Simulation summary

rigid-ion Morse (force field) gives Ti3SrBa2O9 in #164 a lowest optical phonon at the zone centre (negative if imaginary) of 119.7 cm⁻¹.
GW (G₀W₀@PBE) gives rock-salt strontium oxide (uniaxial strain ∥ [001]: +2%) a calculated band gap of 4.89 eV. In experiments on unstrained SrO (NaCl type, Fm-3m), the band gap is 6.0 eV (approximate).
PBE predicts that a freestanding sheet of indium monoselenide (InSe) (biaxial in-plane strain ε = +1%) has a calculated band gap of 1.28 eV.
HSE06 gives a sheet of Ge2AsP (+4.5% biaxial strain in its plane) (remark: doubtful) an ionization energy of 5.72 eV.
MACE-MPA-0 (machine-learned potential) gives BiTaK2O6 in #123 (remark: without LO-TO splitting) a highest zone-center phonon of 690 cm⁻¹.
r2SCAN predicts that In6PAs5 in #156 (under biaxial strain of +1.2% in the (0001) plane) has a lowest optical phonon at the zone centre (negative if imaginary) of 29.59 cm⁻¹.
r2SCAN predicts that Ni3Hf2Si4 in #64 (under biaxial strain of +1% in the (001) plane) has a lattice constant a of 5.199 Å, a lattice constant b of 13.70 Å, a lattice constant c of 6.776 Å, a density of 8.880 g/cm³, a mean distance to the nearest neighbour of 2.408 Å and a shortest distance from Ni to its first shell of neighbours of 2.290 Å.
GW (G₀W₀@PBE) gives ordered Ge0.5Si0.5O2 in #65 a calculated band gap of 5.05 eV.
PBEsol predicts that wurtzite gallium nitride in #186 (under biaxial strain of +3% in the (0001) plane) (remark: without LO-TO splitting) has a highest zone-center phonon of 655 cm⁻¹. In experiments on unstrained GaN (P63mc), the highest zone-centre phonon is 692 cm⁻¹ (300 K, inelastic x-ray scattering).
PBE predicts that CoMnF2Cl2 in #65 has a formation energy of -1.36 eV per atom.
Stillinger-Weber (force field) predicts that zinc-blende cadmium telluride (under biaxial strain of +1.5% in the (001) plane) (remark: without LO-TO splitting) has a highest zone-center phonon of 168 cm⁻¹. In experiments on unstrained CdTe (F-43m), the highest zone-centre phonon is 141 cm⁻¹ (Raman scattering).
rSCAN predicts that aluminum niobate (AlNbO4) in #65 ((001) in-plane biaxial strain of +2%, no out-of-plane cell relaxation) has a hole mass (harmonic mean over directions) of 1.794 m_e.
GFN1-xTB (tight binding) predicts that ordered Si0.5Ge0.5 in #194 (+2.4% [11-20] uniaxial strain, lateral dimensions fixed) has an energy relative to the unstrained cell of 5.230 meV/atom and a uniaxial stress, positive in tension of 2.926 GPa.
PBEsol predicts that ZnNi2Ge in #225 (pressurized to 3 GPa) has a density of states within about 0.2 eV of the Fermi level of 0.457 states/eV per atom and a mean Fermi velocity of 6.590 10⁵ m/s.
LDA predicts that 4H hexagonal silver (relaxed from P63/mmc) has a density of states within about 0.2 eV of the Fermi level of 0.280 states/eV per atom.
GW (G₀W₀@PBEsol) gives 2H-copper indium oxide a calculated band gap of 1.64 eV.
optB88-vdW gives low-temperature lithium arsenate (+2.4% [001] uniaxial strain, lateral dimensions fixed) a calculated band gap of 4.17 eV.
SevenNet-0 (machine-learned potential) predicts that Ti2NbHfO8 in #35 has a volume of 11.6 Å³ per atom.
PBE gives Ga2BiLaO6 in #123 a calculated band gap of 2.53 eV.
PW91 gives Al2GeSiO7 in #8 (remark: doubtful: it includes the strain energy of another functional's geometry) a formation energy of -2.52 eV per atom.
rev-vdW-DF2 gives SrIn2SbP in P63mc (+1.5% uniaxial strain along [0001]) a volume of 31.2 Å³ per atom.
LAK predicts that PtPdTe2Se2 in Pm (+1.2% uniaxial strain along [010]) has a density of states within about 0.2 eV of the Fermi level of 0.364 states/eV per atom.
r2SCAN+D3(BJ)-ATM gives rock-salt titanium nitride in #225 (uniaxial strain ∥ [001]: +1%) (remark: without LO-TO splitting) a highest zone-center phonon of 533 cm⁻¹.
r2SCAN predicts that Li2PbNP in P4/mmm has a density of states within about 0.2 eV of the Fermi level of 0.482 states/eV per atom.
GFN1-xTB (tight binding) predicts that ordered Sn0.25Si0.75C in #215 (under biaxial strain of +1% in the (111) plane) has a calculated band gap of 2.05 eV.
r2SCAN predicts that Ga3Ti2Hf3 in #193 (under biaxial strain of -1.6% in the (0001) plane) has a calculated band gap of 0.00 eV.
MACE-MPA-0 (machine-learned potential) predicts that AgNi in #65 has a volume of 14.7 Å³ per atom.
PBEsol predicts that Ni3Fe in #47 has a density of 9.093 g/cm³, a mean distance to the nearest neighbour of 2.449 Å, a lattice constant a of 2.456 Å, a lattice constant b of 3.492 Å, a lattice constant c of 4.939 Å and a mean distance from the Fe site to its 12 nearest neighbours of 2.469 Å.
SevenNet-l3i5 (machine-learned potential) gives Ag4ScKO4 in #119 (pressurized to 20 GPa) a volume of 13.4 Å³ per atom.
SCAN gives AuGaBi2 in P3m1 (remark: doubtful) a mean Fermi velocity of 6.385 10⁵ m/s.
PBE+D3(BJ) gives AlAuBr4 in #166 a volume of 25.1 Å³ per atom.
HSE06 gives ordered Sn0.25Si0.75 in #160 (+1.5% [11-20] uniaxial strain, lateral dimensions fixed) a calculated band gap of 0.61 eV.